Computed values

We ran HISS on C14H18Ag2Cl4N2 in C2/m, No. 12 (+1.5% (001) biaxial strain) and found that its calculated minimum direct band gap is 1.933 eV and its hole effective mass (harmonic mean over directions) is 3.272 m0.
When La3NbO7 in Cmcm, No. 63 (uniaxial strain ε = +2.4% along [010]) is calculated with HSE06, the calculated minimum direct band gap is 4.650 eV, the E_strain is 3.468 meV per atom and the σ (uniaxial, tension positive) is 3.255 GPa.
We ran optB86b-vdW on C6Br6 in P21/c and found that its calculated minimum direct band gap is 2.498 eV.
We ran HSE06 on CuHg2InS4 in Cm (-3.6% biaxial strain in the (100) plane, other dimensions held) and found that its calculated minimum direct band gap is 0.784 eV.
When ordered Ca3Sn0.5Si0.5O in P4/mmm, No. 123 ((110) plane strained biaxially by +2.4%, remaining dimensions unchanged) is calculated with r²SCANh, the calculated minimum direct band gap is 0.480 eV.
We ran HSE06+D3 on CO2 in Pbcn, No. 60 (under 2 GPa pressure) and found that its calculated minimum direct band gap is 8.479 eV.
We ran TASK on chalcopyrite ZnSiP2 and found that its calculated minimum direct band gap is 2.003 eV. In the lab, ZnSiP2 (I-42d) shows a smallest direct gap of 3.03 eV (80 K, thermoreflection).
When CdI2-type SnSe2 is calculated with N12-SX, the calculated minimum direct band gap is 1.911 eV and the hole effective mass (harmonic mean over directions) is 0.424 m0. When it is measured, the smallest direct gap is 1.62 eV (CdI2 type, single crystal, 300 K, forbidden direct transitions, optical absorption edge).
When BeHgC2N4 in C222, No. 21 is calculated with HSE12, the calculated minimum direct band gap is 4.091 eV.
When C3HClS3 in P21/c, No. 14 is calculated with GW (G₀W₀@HSE06), the calculated minimum direct band gap is 4.293 eV.
We ran r2SCAN on RbNCO in R3m, No. 160 and found that its calculated minimum direct band gap is 4.965 eV.
When LiNbO3-type ZnSnO3 (-0.75% (11-20) biaxial strain) is calculated with PBEsol+D3(BJ), the calculated minimum direct band gap is 1.410 eV. In experiments on unstrained ZnSnO3 (R3c), the band gap is 3.4 eV.
When Li3PSe4 in Pmn21, No. 31 (-0.8% (010) biaxial strain) is calculated with r²SCAN+D3(BJ), the calculated minimum direct band gap is 2.341 eV.
We ran HSE06 on pyrochlore Lu2Pt2O7 (-1.2% (111) biaxial strain) and found that its calculated minimum direct band gap is 3.809 eV and its median optical transition energy is 7.824 eV.
When CsRbNiC2 in P-6m2, No. 187 (lattice fixed to that of CsRbPtC2) is calculated with HSE06, the calculated minimum direct band gap is 1.882 eV.
When WSe2 in P-6m2 (+1.8% shear strain between [11-20] and [1-100]) is calculated with rev-vdW-DF2, the calculated minimum direct band gap is 1.542 eV. Measurements on unstrained WSe2 (P63/mmc) find a smallest direct gap of 1.62 eV (300 K, piezoreflectance).
When C10H2F4O2Se in P-1 is calculated with HSE06+D3, the calculated minimum direct band gap is 4.118 eV.
When NaInO2 in R-3m (-0.8% uniaxial strain along [1-100]) is calculated with HSE06, the calculated minimum direct band gap is 3.662 eV, the E_strain is 0.610 meV per atom and the σ (uniaxial, tension positive) is -1.634 GPa. When unstrained NaInO2 (R-3m) is measured, the band gap is 3.9 eV (powder).
When Ca3SiO in Imma, No. 74 (uniaxial strain ε = -1% along [010]) is calculated with HSE06, the calculated minimum direct band gap is 0.531 eV, the E_strain is 0.878 meV per atom and the σ (uniaxial, tension positive) is -1.192 GPa. Measurements on unstrained Ca3SiO (Imma) find a band gap of 0.87 eV (powder, diffuse reflectance).
When Ga6InN2As5 in Cm, No. 8 is calculated with HSE06, the calculated minimum direct band gap is 0.424 eV.
When Kr in Fm-3m (at 1 GPa) is calculated with DD-RSH-CAM, the calculated minimum direct band gap is 12.06 eV. Measurements on Kr (solid, Fm-3m) at ambient pressure find a band gap of 11.6 eV (single crystal).
We ran LAK on ordered PbS0.2Se0.6Te0.2 in R3m, No. 160 and found that its calculated minimum direct band gap is 1.065 eV.
When ordered Hf0.75Zr0.25O2 in Amm2, No. 38 is calculated with HISS, the calculated minimum direct band gap is 7.111 eV.
We ran SCAN0 on CaHfSe3 in Amm2 and found that its calculated minimum direct band gap is 2.256 eV and its median optical transition energy is 5.152 eV.
When SnBiSe3 in R-3, No. 148 is calculated with r²SCANh, the calculated minimum direct band gap is 0.806 eV.
When CS2 in P42/mnm (at 3 GPa) is calculated with HSE06, the calculated minimum direct band gap is 3.210 eV.
When Na2LaInSe4 in P2/m (on the lattice of Na2LaBiSe4) is calculated with HSE06, the calculated minimum direct band gap is 1.252 eV.
When BiSe2 in C2/m, No. 12 is calculated with LAK, the calculated minimum direct band gap is 1.326 eV.
We ran HSE12 on CaMg5As4 in P-3m1, No. 164 and found that its calculated minimum direct band gap is 2.246 eV.
We ran GW (G₀W₀@HSE06) on ordered Mg0.5Zn0.5S in P-4m2, No. 115 and found that its calculated minimum direct band gap is 4.637 eV.
When Cd6PbS3Te4 in R3m, No. 160 is calculated with HSE06, the calculated minimum direct band gap is 0.616 eV.
When Y3AlTe6 in R-3, No. 148 (under 4 GPa pressure) is calculated with LDA (remark: doubtful: the gap is so narrow that the bands may be crossed or inverted), the calculated minimum direct band gap is 0.944 eV.